1. LiEuPSe4 in Ama2: vdW-DF-cx unit cell dimension a 9.709 angstrom, lattice parameter b 9.765 angstrom, unit-cell parameter c 7.220 angstrom [lab value: a = 10.559, b = 10.415, c = 6.492 Å (crystal structure refinement, on the paper's own axes)]
2. tetragonal Mn₂BaP₂ in I4/mmm: DFT (PBEsol) unit cell dimension a 3.750 angstrom, unit-cell parameter c 12.614 angstrom [lab value: a = 4.037, c = 13.061 Å]
3. orthorhombic Bi₂Ca in Cmcm: optB86b-vdW unit cell dimension a 4.735 angstrom, lattice parameter b 17.000 angstrom, unit-cell parameter c 4.536 angstrom [lab value: a = 4.697, b = 17.069, c = 4.613 Å (diffraction, on the paper's own axes)]
4. calcite CaCO₃: revPBE+D3, Reuss's bound, as under hydrostatic pressure bulk modulus B 71 GPa [lab value: bulk modulus 70 GPa (calcite)]